Computed values

compound & symmetry & theory & remark & result & measured \\
\hline
VWS2Se2 & P3m1, trigonal & PBE+D3(BJ) & - & density 6.956 g/cm^3; ⟨dNN⟩ 2.418 angstrom; lattice constant a 3.215 angstrom; unit-cell edge length c 12.19 angstrom; average of the 6 shortest interatomic distances from the V site 2.410 angstrom & - \\
Mn6AlBSb & P-6, hexagonal & DFT (PBE) & - & density 7.173 g/cm^3; ⟨dNN⟩ 2.300 angstrom; lattice constant a 6.595 angstrom; unit-cell edge length c 3.006 angstrom; mean distance between the Mn site and its first-shell neighbors 2.633 angstrom & - \\
rutile tin dioxide & P42/mnm, tetragonal & DFT (PBEsol) & doubtful & density 6.884 g/cm^3; average of the 6 shortest interatomic distances from the Sn site 2.065 angstrom & density 7 g/cm³ (288 to 298 K) \\
Al4TeSeS2 & R3m, rhombohedral & PBE+D3(BJ) & - & density 3.241 g/cm^3; ⟨dNN⟩ 2.438 angstrom; lattice constant a 3.724 angstrom; unit-cell edge length c 48.45 angstrom; average of the 4 shortest interatomic distances from the Al site 2.472 angstrom & - \\
Cd2ZnTe3 & P3m1, trigonal & DFT (PBE) & - & density 5.484 g/cm^3; ⟨dNN⟩ 2.770 angstrom; lattice constant a 4.572 angstrom; unit-cell edge length c 11.26 angstrom; average of the 4 shortest interatomic distances from the Te site 2.806 angstrom & - \\
MgZnHf2O6 & R3 & DFT-LDA & - & density 8.147 g/cm^3; lattice constant a 5.258 angstrom & - \\
SnMo3S8 & P-6m2 & PBE+D3(BJ) & - & density 5.004 g/cm^3; ⟨dNN⟩ 2.447 angstrom; lattice constant a 3.258 angstrom; unit-cell edge length c 23.93 angstrom; average of the 6 shortest interatomic distances from the Sn site 2.512 angstrom & - \\
MoTaCSi & R3m & r2SCAN meta-GGA & - & density 9.707 g/cm^3; ⟨dNN⟩ 2.275 angstrom; lattice constant a 3.105 angstrom; unit-cell edge length c 19.48 angstrom; average of the 3 shortest interatomic distances from the Mo site 2.107 angstrom & - \\
Ti3InO6 & R3 & DFT (PBEsol) & - & density 5.359 g/cm^3; ⟨dNN⟩ 2.002 angstrom; lattice constant a 5.200 angstrom; unit-cell edge length c 14.07 angstrom; average of the 6 shortest interatomic distances from the In site 2.218 angstrom & - \\
Hf3VS8 & P2/m, monoclinic & PBE+D3(BJ) & - & density 5.723 g/cm^3; ⟨dNN⟩ 2.481 angstrom; lattice constant a 6.110 angstrom; lattice parameter b 3.521 angstrom; unit-cell edge length c 11.37 angstrom; conventional unit-cell parameter β 90.07 ° & - \\
SbB2P3 & Cmcm & DFT (PBEsol) & - & density 3.487 g/cm^3; ⟨dNN⟩ 1.968 angstrom; lattice constant a 3.159 angstrom; lattice parameter b 26.50 angstrom; unit-cell edge length c 5.376 angstrom; average of the 5 shortest interatomic distances from the Sb site 2.848 angstrom & - \\
Ba3O2Te & I4/mmm, tetragonal & DFT (PBEsol) & - & density 5.198 g/cm^3; ⟨dNN⟩ 2.703 angstrom; lattice constant a 4.492 angstrom; unit-cell edge length c 18.10 angstrom; average of the 6 shortest interatomic distances from the Te site 3.233 angstrom & - \\
NbC & P63/mmc & DFT (PBEsol) & - & density 7.936 g/cm^3; ⟨dNN⟩ 2.224 angstrom; lattice constant a 3.094 angstrom; unit-cell edge length c 5.296 angstrom; minimum distance from Nb to any other atom 2.224 angstrom & NbC (B1 (rock salt), Fm-3m): density 7.78 g/cm³ \\
In2PSb & R-3m & DFT (PBE) & - & density 6.339 g/cm^3; ⟨dNN⟩ 2.855 angstrom; lattice constant a 4.000 angstrom; unit-cell edge length c 21.68 angstrom; average of the 6 shortest interatomic distances from the P site 2.769 angstrom & - \\
CaCuP & P63/mmc, hexagonal & DFT-LDA & - & density 4.306 g/cm^3; ⟨dNN⟩ 2.514 angstrom; lattice constant a 3.948 angstrom; unit-cell edge length c 7.690 angstrom; average of the 12 shortest interatomic distances from the Ca site 2.982 angstrom & a = 4.055 Å (X-ray diffraction) \\
ZnSnS2 & P4mm, tetragonal & rev-vdW-DF2 & - & density 4.481 g/cm^3; ⟨dNN⟩ 2.501 angstrom; lattice constant a 4.806 angstrom; unit-cell edge length c 15.93 angstrom; average of the 4 shortest interatomic distances from the S site 2.582 angstrom & - \\
AuBr & P42/ncm & PBE+D3(BJ) & - & density 8.418 g/cm^3; lattice constant a 4.205 angstrom; unit-cell edge length c 12.36 angstrom & a = 4.296, c = 12.146 Å (diffraction); AuBr (phase not stated): density 7.9 g/cm³ \\
NiZr & Pm-3m, cubic & DFT (PBEsol) & - & density 7.841 g/cm^3; ⟨dNN⟩ 2.742 angstrom; lattice constant a 3.166 angstrom; average of the 8 shortest interatomic distances from the Zr site 2.742 angstrom & - \\
GaInBN3 & P3m1 & DFT (PBE) & - & density 5.911 g/cm^3; ⟨dNN⟩ 1.786 angstrom; lattice constant a 3.137 angstrom; unit-cell edge length c 7.822 angstrom; average of the 4 shortest interatomic distances from the In site 2.103 angstrom & - \\
TaCo2 & Fd-3m, cubic & DFT (PBEsol) & - & density 13.57 g/cm^3; ⟨dNN⟩ 2.482 angstrom; lattice constant a 6.638 angstrom; average of the 6 shortest interatomic distances from the Co site 2.347 angstrom & a = 6.71 Å (diffraction); TaCo2 (α, MgZn2 type, P63/mmc): density 12.73 g/cm³ (X-ray density, X-ray diffraction) \\
LaNi3Pb2 & P6/mmm, hexagonal & DFT (PBE) & - & density 9.938 g/cm^3; ⟨dNN⟩ 2.780 angstrom; lattice constant a 5.852 angstrom; unit-cell edge length c 4.110 angstrom; average of the 8 shortest interatomic distances from the Ni site 2.793 angstrom & - \\
Pb2HgS3 & P-3m1, trigonal & DFT (PBE) & - & density 7.847 g/cm^3; ⟨dNN⟩ 2.915 angstrom; lattice constant a 4.151 angstrom; unit-cell edge length c 20.17 angstrom; average of the 6 shortest interatomic distances from the Hg site 2.839 angstrom & - \\
Zn2PdAl & F-43m, cubic & DFT (PBEsol) & - & density 7.796 g/cm^3; ⟨dNN⟩ 2.634 angstrom; lattice constant a 6.083 angstrom; average of the 8 shortest interatomic distances from the Zn site 2.634 angstrom & - \\
Sr2HfZrO6 & P4/m, tetragonal & DFT (PBEsol) & - & density 6.588 g/cm^3; ⟨dNN⟩ 2.176 angstrom; lattice constant a 5.731 angstrom; unit-cell edge length c 4.151 angstrom; average of the 6 shortest interatomic distances from the Zr site 2.082 angstrom & - \\